We ran PBE on orthorhombic As2 Au1 Ba1 Fe1 (F222) and found that its mean atomic volume is 23.1 Å³ per atom. We ran PET-MAD-S 1.6+D3(BJ) (machine-learned potential) on triclinic ordered Sc₀.₅Al₁.₅BN₃ (P1) and found that its mean atomic volume is 9.1 Å³ per atom. We ran r2SCAN on orthorhombic Bi3 In3 Sb1 Tl1 (Amm2) (biaxial ε∥ = +3%, (001) plane) and found that its mean atomic volume is 31.3 Å³ per atom. We ran PBE on MnCoB3 (Cmcm) and found that its mean atomic volume is 7.7 Å³ per atom. We ran PBE on SrHCl (P63/mmc) and found that its mean atomic volume is 20.8 Å³ per atom. Measurements on SrHCl (P4/nmm) find a volume of 19.50 Å³/atom (diffraction). We ran PBEsol on cubic perovskite BaBiO₃ (optimized from Pm-3m input geometry) and found that its mean atomic volume is 16.6 Å³ per atom. Experimentally, BaBiO3 (C2/m) has a volume of 16.35 Å³/atom (diffraction). When orthorhombic B2 Gd1 O6 Rb3 (Pnnm) is calculated with PBE+U, the mean atomic volume is 16.5 Å³ per atom. When Li2F (P-3m1) (+0.8% uniaxial strain along [11-20]) is calculated with PET-OMAD-S (machine-learned potential), the mean atomic volume is 11.6 Å³ per atom. We ran MACE-MPA-0 (machine-learned potential) on tetragonal WSi₂ (I4/mmm) and found that its mean atomic volume is 13.5 Å³ per atom. In experiments on WSi2 (I4/mmm), the volume is 13.48 Å³/atom (diffraction). We ran PET-OMat-S (machine-learned potential) on TaSi2 (I4/mmm) and found that its mean atomic volume is 14.8 Å³ per atom. In the lab, TaSi2 (P6422) shows a volume of 14.47 Å³/atom (diffraction). When orthorhombic ordered Hg₀.₅Mg₀.₅Se₀.₂₅S₀.₂₅Te₀.₅ (Pmm2) is calculated with PW91, the mean atomic volume is 31.5 Å³ per atom. When TaSi3C2Ge2 (Pm) (+0.8% uniaxial strain along [100]) is calculated with PET-OMat-S (machine-learned potential), the mean atomic volume is 14.7 Å³ per atom. We ran optB86b-vdW on orthorhombic Hf1 Si6 W2 (C222) and found that its mean atomic volume is 14.3 Å³ per atom. When TaN (P63/mmc) is calculated with PET-MAD-S 1.6 (machine-learned potential), the mean atomic volume is 10.7 Å³ per atom. Measurements on it find a volume of 9.89 Å³/atom (diffraction). When rhombohedral Mn3 O7 Zn1 (R-3) (biaxial ε∥ = +2%, (0001) plane) is calculated with PBEsol, the mean atomic volume is 10.8 Å³ per atom. We ran PBEsol on monoclinic F6 Hf1 K2 (C2/c) (biaxial ε∥ = +1%, (001) plane) and found that its mean atomic volume is 14.3 Å³ per atom.